DFT results

At the r2SCAN meta-GGA level, tetragonal Mg₃Ta₃W₂Au₄ in P4mm, No. 99 shows an atomic volume of 17.3 Å^3/atom.
According to r²SCAN+rVV10, cubic Pt₂HgIn₃ in Pn3̄m, No. 224 has an atomic volume of 21.6 Å^3/atom.
At the r²SCAN+rVV10 level, tetragonal BeGeB₂₂As₂₄ in P4̄2m, No. 111 shows an atomic volume of 14.1 Å^3/atom.
At the r2SCAN meta-GGA level, cubic AcGaO₃ in Pm3̄m, No. 221 shows an atomic volume of 12.3 Å^3/atom.
At the r2SCAN meta-GGA level, tetragonal MgMo₂O₆ in P4₂/mnm, No. 136 shows an atomic volume of 10.9 Å^3/atom.
According to r2SCAN meta-GGA, Sc2Se3 in R-3c has an atomic volume of 24.3 Å^3/atom.
According to r2SCAN meta-GGA, CuMn3Te4 in P-43m has an atomic volume of 29.7 Å^3/atom.
According to r²SCAN+rVV10, SnS in C2 has an atomic volume of 24.9 Å^3/atom. Experimentally, SnS (Pnma) has a volume of 24.19 Å³/atom (diffraction).
According to r2SCAN meta-GGA, cubic Zr₆TaN₈ in Fm3̄m, No. 225 has an atomic volume of 12.5 Å^3/atom.
At the r²SCAN+rVV10 level, tetragonal Ba₄PtSb₂ in I4̄2d, No. 122 shows an atomic volume of 37.8 Å^3/atom.
At the r2SCAN meta-GGA level, KZr5N6 in R-3m shows an atomic volume of 13.1 Å^3/atom.
At the r²SCAN+U level, rhombohedral MgMn(CO₃)₂ in R3̄, No. 148 shows an atomic volume of 9.8 Å^3/atom.
According to r2SCAN meta-GGA, cubic Lu₃ScO₆ in Ia3̄, No. 206 has an atomic volume of 13.4 Å^3/atom.
At the r²SCAN+rVV10 level, cubic K₈ScS₄ in F4̄3m, No. 216 shows an atomic volume of 41.0 Å^3/atom.
At the r2SCAN meta-GGA level, hexagonal Dy₃GaSn₄ in P6̄, No. 174 shows an atomic volume of 25.4 Å^3/atom.
At the DFT (PBEsol) level, rhombohedral HfTaHgC in R3m, No. 160 shows an atomic volume of 15.8 Å^3/atom.
At the r2SCAN meta-GGA level, LiRh3Ge6 in P-3m1 shows an atomic volume of 15.9 Å^3/atom.
At the r²SCAN+rVV10 level, orthorhombic Ca₃YTe₄ in Cmmm, No. 65 shows an atomic volume of 30.9 Å^3/atom.
According to r²SCAN+rVV10, rhombohedral InSnGeAs in R3m, No. 160 has an atomic volume of 28.3 Å^3/atom.
At the r²SCAN+U level, orthorhombic sodium metavanadate (NaVO₃) in Amm2, No. 38 shows an atomic volume of 11.2 Å^3/atom. When NaVO3 (Cc) is measured, the volume is 13.74 Å³/atom (diffraction).
At the r2SCAN meta-GGA level, monoclinic Gd₂W₄O₁₅ in P2₁/c, No. 14 shows an atomic volume of 16.3 Å^3/atom.
According to r²SCAN+rVV10, In4PH4I5 in P2 has an atomic volume of 28.1 Å^3/atom.
According to r2SCAN meta-GGA, HfVMo in Imma has an atomic volume of 17.0 Å^3/atom.
According to HSE06 hybrid DFT, monoclinic Al₄SeS₅ in C2, No. 5 has an atomic volume of 17.6 Å^3/atom.
According to r2SCAN meta-GGA, rhombohedral Ti₃NbB₃O₁₃ in R3, No. 146 has an atomic volume of 9.9 Å^3/atom.
At the r2SCAN meta-GGA level, trigonal Be₁₂BC₅ in P3̄m1, No. 164 shows an atomic volume of 6.9 Å^3/atom.
According to r2SCAN meta-GGA, orthorhombic Ti₂BeB₃ in Imma, No. 74 has an atomic volume of 9.1 Å^3/atom.
According to r2SCAN meta-GGA, HgScTe in P4/nmm has an atomic volume of 24.8 Å^3/atom.
According to r2SCAN meta-GGA, tetragonal Sr₄Ta₃O₁₀ in I4/mmm, No. 139 has an atomic volume of 13.7 Å^3/atom.
According to r²SCAN+rVV10, NaW2SbO8 in C2 has an atomic volume of 13.1 Å^3/atom.
At the r²SCAN+rVV10 level, tetragonal Zr₃TiO₈ in I4̄2m, No. 121 shows an atomic volume of 11.0 Å^3/atom.
According to r2SCAN meta-GGA, tetragonal Ta₃O₂ in P4/mmm, No. 123 has an atomic volume of 14.4 Å^3/atom.